DFT results

r2SCAN gives neutral V_O (next to 1 Fe and 1 Zr) in Sr3ZrFe2O9 (strontium zirconium iron oxide) (P-3m1) (supercell of 45 atoms) a DOS within ~0.4 eV of EF of 0.112 states/eV per atom, a spin polarization P close to the Fermi level of 4.05 %, a net spin magnetic moment per cell of 26 μ_B and a largest atomic spin magnetic moment of 3.777 μ_B. r2SCAN predicts that the (0001) facet of Y2Pt6P (yttrium platinum phosphide) (R-3m) (5.7 Å thick layer) (remark: doubtful) has a DOS within ~0.2 eV of EF of 0.309 states/eV per atom. PBEsol gives the (11-20) surface of BaSnO3 (R-3) (11.4 Å film) an electron affinity of 3.14 eV. When BaSnO3 (Pm-3m) is measured, the electron affinity is 3.91 eV. PBEsol gives distrontium iridium tetroxide (I4/mmm) a DOS within ~0.4 eV of EF of 0.424 states/eV per atom, a spin polarization P close to the Fermi level of -1.16 % and a largest atomic spin magnetic moment of 0.039 μ_B. In the lab, Sr2IrO4 (I41/acd) shows an ordered moment of 0.3 μB (for Ir). PBEsol gives UPt2Si2 (Fmmm) a largest atomic spin magnetic moment of 1.932 μ_B. In the lab, UPt2Si2 (tetragonal CaBe2Ge2-type, P4/nmm) shows an ordered moment of 1.93 μB (single crystal, for U, 2.3 K, unpolarized neutron diffraction). LDA gives Sb_Bi in Cs2InBiI6 (cesium indium bismuth iodide) (R-3) (1/4 substitution) a theoretical largest energy gap near the Fermi level of 0.756 eV and a theoretical HOMO-LUMO energy gap ΔEHL of 0.756 eV. HSE06 gives the (10-11) facet of BaCa2P2 (barium calcium phosphide) (P-3m1) (10.8 Å thick layer) an ionisation energy of 3.53 eV. r2SCAN predicts that P_Te in Ti2Te3 (titanium telluride) (R-3) (1/18 substitution) has a ΔE_sub of 0.01 eV. HSE06 gives the cesium hydride (10-10) surface (P6_3/mmc) (11.2 Å thick layer) an ionisation energy of 2.76 eV. PBEsol gives a neutral Sb-on-Cd antisite in BaCaCdSb2 (Cmc21) (30-atom cell) (remark: doubtful: the moment doesn't fit the electron count, so bands are partly filled on this k-mesh) a net spin magnetic moment per cell of 0.619 μ_B and a largest atomic spin magnetic moment of 0.097 μ_B. HSE06 predicts that the (010) surface of Mg2Pt3Pd8 (P-1) (17.7 Å film) has a DOS within ~0.2 eV of EF of 0.795 states/eV per atom. optB88-vdW gives hcp aluminum a DOS within ~0.4 eV of EF of 0.420 states/eV per atom. PET-OMat-S (machine-learned potential) predicts that the (11-20) facet of V3Ru4Zn intermetallic (R-3m) (4.2 Å thick layer) has a surface energy σ of 2.26 J/m². PBEsol gives the S1 Sb4 Sc5 (100) surface (I4/mmm) (4.0 Å thick layer) an electron work function of 3.95 eV. r2SCAN+SOC gives neutral V_Zr (site 2 of 5) in C3 Hf2 N4 Zr5 (Cm) (42-atom supercell, referenced to the pure elements) (remark: doubtful: it includes the strain energy of another functional's geometry) a ΔEf of 5.85 eV. r2SCAN+rVV10 gives FeW7B4 (iron tungsten boride) (Imma) (dopant pair: middle) (remark: doubtful: it includes the strain energy of another functional's geometry) a pair association energy (negative favors association) of 0.116 eV.